How well do first-principles methods describe SrOs4Sb12 (Im-3)?

### Lattice constant a
| source | value | notes |
|---|---|---|
| DFT (PBE) | 9.447 Å | calculated |
| measured | 9.322 Å | filled skutterudite |
| measured | 9.331 Å | powder, X-ray diffraction |
| measured | 9.331 Å | filled skutterudite |

### Band gap
| source | value | notes |
|---|---|---|
| r2SCAN meta-GGA | 0.00 eV | calculated |
| r2SCAN+D3(BJ) | 0.00 eV | calculated |
| DFT (PBE) | 0.00 eV | calculated |
| measured | 0 eV | filled skutterudite, a metal, no gap |